crystal  symmetry  case  theory  remark  result  expt.
ZnSiN2  R-3m  (11-20) surface, 8.5 Å film  HSE06@PBE  -  electron affinity 3.59 eV  -
In2GaAlN4  Pm, monoclinic  -  HSE06 hybrid DFT  -  theoretical band gap 1.65 eV  -
HfGeO4  Cmmm  (010) surface, 6.7 Å film  DFT (PBE)  -  ionization potential 7.44 eV  -
Pb2SeTe  R-3m, rhombohedral  I substitutional on Se, 1 out of 7  DFT-LDA  -  theoretical widest gap near the Fermi level 0.537 eV; theoretical gap between filled and empty levels 0.000 eV  undoped PbSe0.5Te0.5 (alloy, Fm-3m): band gap 0.3 eV (300 K, optical gap)
WMo3Se8  Pmm2  -  DFT (PBE)  doubtful: it includes the strain energy of another functional's geometry  energy of formation -0.62 eV per atom  -
SnSSe  P63mc, hexagonal  2D sheet, layer number N = 1  MS2  -  theoretical band gap 1.34 eV  SnSSe (alloy, P-3m1): band gap 1.59 eV (nanostructure, diffuse reflectance)
FeCuIr4Se8  F-43m  neutral Fe-on-Ir antisite, 28-atom cell  DFT (PBE)  not the ground state  density of states within about 0.4 eV of the Fermi level 0.570 states/eV per atom; spin polarisation near the Fermi level -29.79 %; net spin moment of the cell 9.196 μB; largest spin moment on one atom 2.999 μB  -
FeCo2Pt3  C2/m  -  PET-OMat-S (machine-learned potential)  -  bulk modulus 143 GPa  -